compound & symmetry & system & theory & remark & result & experimental value \\
\hline
orthorhombic Au2La & Imma & neutral interstitial hydrogen atom, 24-atom cell & revPBE & - & density of states within about 0.4 eV of the Fermi level 0.687 states/eV per atom & - \\
Hf4Co7Ge6 & Im-3m & Ti substituting for Hf, 25% Ti & PBE+rVV10L & - & density of states within about 0.4 eV of the Fermi level 0.513 states/eV per atom & - \\
monteponite (cadmium oxide) & - & lithium-for-cadmium substitution, 1 in 16 & GGA-PBEsol & - & density of states within about 0.4 eV of the Fermi level 0.415 states/eV per atom & - \\
LaVGe3 & P63/mmc & - & LAK & - & density of states within about 0.4 eV of the Fermi level 0.423 states/eV per atom & - \\
trigonal AlAsGaN & P3m1 & - & DFT-LDA & - & density of states within about 0.4 eV of the Fermi level 0.150 states/eV per atom & - \\
cubic ordered Mg0.25Cd0.75O & Pm-3m & - & PBE+D3 & doubtful & density of states within about 0.4 eV of the Fermi level 0.030 states/eV per atom & - \\
rhombohedral CHfNZr & R3m & neutral zirconium antisite on the hafnium site, 28-atom cell & GGA-PBE & - & density of states within about 0.4 eV of the Fermi level 0.250 states/eV per atom & - \\
trigonal SSeTe2Zr2 & P3m1 & bromine-for-tellurium substitution (site 1 of 2), 1 in 8 & PBE+D3(BJ) & - & density of states within about 0.4 eV of the Fermi level 0.490 states/eV per atom & - \\
Au3AgIn & P3m1 & neutral In-on-Au antisite (next to 3 Ag, 6 Au and 2 In), 30-atom cell & DFT-LDA & - & density of states within about 0.4 eV of the Fermi level 0.323 states/eV per atom & - \\
InGaSe2 & P4/mmm & Si substituting for Ga, 25% Si & AM05 & - & density of states within about 0.4 eV of the Fermi level 0.361 states/eV per atom & - \\
orthorhombic HfNTi & Pmn2_1 & - & optB86b-vdW & - & density of states within about 0.4 eV of the Fermi level 0.508 states/eV per atom & - \\
trigonal Cu6S2Se3Te & P3m1 & - & PBE+D3(BJ) & - & density of states within about 0.4 eV of the Fermi level 0.344 states/eV per atom & - \\
tetragonal Al6TiW & P4/mmm & - & r²SCAN & - & density of states within about 0.4 eV of the Fermi level 0.284 states/eV per atom & - \\
orthorhombic ordered Hf0.5Ti0.5Si2 & F222 & neutral vacancy on the silicon sublattice (10-fold site), 36-atom cell & r²SCAN & - & density of states within about 0.4 eV of the Fermi level 0.383 states/eV per atom & - \\
Y3Si2F & P-4m2 & neutral Y vacancy (16-fold site), 24-atom cell & DFT-LDA & - & density of states within about 0.4 eV of the Fermi level 0.573 states/eV per atom & - \\
monoclinic ordered Si1.5Ge0.5C & Cm & - & GGA-PBEsol & doubtful & density of states within about 0.4 eV of the Fermi level 0.160 states/eV per atom & - \\
tetragonal CuSb3Zr2 & P-4m2 & silicon-for-antimony substitution (5-fold site), 8.33% Si & GGA-PBEsol & - & density of states within about 0.4 eV of the Fermi level 0.575 states/eV per atom & - \\
Ni & Fm-3m & - & WC & - & density of states within about 0.4 eV of the Fermi level 1.479 states/eV per atom; spin polarisation near the Fermi level -62.44 %; largest spin moment on one atom 0.639 μB & ordered moment 0.6 μB (for Ni, reduced to saturation at 0 K) \\
Si6Ge3CSn2 & Cm & - & GGA-PBE & doubtful & density of states within about 0.4 eV of the Fermi level 0.131 states/eV per atom & - \\
tetragonal GeMoSi5W2 & I4mm & neutral vacancy on the silicon sublattice (site 2 of 5), 36-atom cell & r²SCAN & - & density of states within about 0.4 eV of the Fermi level 0.265 states/eV per atom & - \\
cubic palladium (Pd) & Fm-3m & iridium at a substitutional site, 1 in 27 & GGA-PBEsol & doubtful: the average over energy may be far from the value at the Fermi level itself, and can even change the other way & density of states within about 0.4 eV of the Fermi level 1.572 states/eV per atom & - \\
Ru3RhAl4 & Im-3m & Pt substituting for Rh, 1 in 4 & DFT-LDA & - & density of states within about 0.4 eV of the Fermi level 0.610 states/eV per atom & - \\
trigonal C3SiTi2W2 & P-3m1 & niobium-for-tungsten substitution (3-fold site), 25% Nb & r²SCAN & - & density of states within about 0.4 eV of the Fermi level 0.365 states/eV per atom & - \\
trigonal Pd2Rh & P-3m1 & - & r²SCAN+SOC & - & density of states within about 0.4 eV of the Fermi level 1.627 states/eV per atom & - \\